First-principles data

formula, space group, system, theory, theoretical band gap [eV], lab value
wurtzite ZnTe, P63mc, +3% biaxial strain in the (0001) plane, PBE0@PBE, 2.56, "ZnTe (P63mc): band gap = 2.3 eV (nanostructure, micro-photoluminescence of single nanowires at room temperature)"